First-principles data

VMoB2 (No. 8)
functional: GAM
remark: doubtful: it includes the strain energy of another functional's geometry
energy relative to the ordered Amm2 structure: 16.50 meV per atom

9R-zinc monosulfide
functional: DFT-r2SCAN
Debye temperature from elastic constants: 361.5 K
experiment: ZnS (phase not stated): Debye temperature = 325 K (high-temperature limit)

CrAu2 (No. 139), +2.4% uniaxial strain along [001], other dimensions held
functional: r2SCAN+rVV10
magnetization M: 0.00 μB per atom

Pd2NiGa (No. 123)
functional: DFT-r2SCAN
bulk elastic modulus: 183 GPa

rock salt yttrium monoselenide, -0.8% uniaxial strain along [001]
functional: LAK
mean atomic volume: 24.6 A^3/atom
experiment: unstrained YSe (Fm-3m): volume = 23.19 Å³/atom (diffraction)

V2Ru (No. 139)
functional: DFT (LDA)
min. optical phonon freq. at Γ (imag. as negative): 201.5 cm-1

Sn2SiGe2 (R3m), +1.2% biaxial strain in the (0001) plane
functional: BLYP
DOS near EF (about ±0.2 eV): 0.075 states/eV per atom

FeZn3O4 (No. 38), spins parallel
functional: PBEsol+U
maximum site-projected spin moment: 3.749 μ_B

Na4UO5 (No. 87), +0.75% uniaxial strain along [001]
functional: DFT-r2SCAN
theoretical Eg: 2.40 eV

Pb4Sn2S3Se3 (Cm), -1% biaxial strain in the (100) plane
functional: optB88-vdW
mean atomic volume: 28.6 A^3/atom

KAlSe2 (No. 140)
functional: DFT-HSE06
theoretical Eg: 3.93 eV

lithium trisilicate (No. 57)
functional: r2SCAN+rVV10
remark: doubtful
harmonic average of the effective mass of holes over crystal directions: 4.715 m0

HfAu5 (No. 65), on the lattice of HfRh5
functional: HSEsol
DOS near EF (about ±0.2 eV): 0.351 states/eV per atom

Y3Ru2Pb (P4/mmm)
functional: PET-OMat-S (machine-learned potential)
bulk elastic modulus: 77 GPa

BaCu2Sn2 (No. 129)
functional: DFT-r2SCAN
mean atomic volume: 23.6 A^3/atom

CaB2Se4 (No. 87), on the lattice of CaB2S4
functional: MS2
harmonic average of the effective mass of holes over crystal directions: 0.670 m0

LiHg2TlTe4 (No. 121)
functional: DFT (LDA)
mean atomic volume: 32.5 A^3/atom

PbSn2Se3 (No. 71), +2.25% biaxial strain in the (001) plane
functional: optPBE-vdW
theoretical Eg: 0.00 eV

Mg4Pt3Hg (No. 123)
functional: vdW-DF-cx
DOS near EF (about ±0.2 eV): 0.298 states/eV per atom

Ni2ZrSnO6 (No. 146), spins alternating (0001) planes
functional: HLE17
maximum site-projected spin moment: 1.546 μ_B

ScTiCu4Ga2 (P4/mmm)
functional: MACE-MPA-0 (machine-learned potential)
formation energy per atom: -0.15 eV atom⁻¹

MnFeCo3Pt3 (No. 99)
functional: DFT (LDA)
theoretical Eg: 0.00 eV

Cu2ZnSiS2Se2 (No. 42), at 12 GPa
functional: revM06
theoretical smallest valence-to-conduction band gap at the same k-point: 4.183 eV

tungsten diboride (No. 166)
functional: BEEF-vdW
mean atomic volume: 9.6 A^3/atom
experiment: WB2 (P6/mmm): volume = 8.03 Å³/atom (diffraction)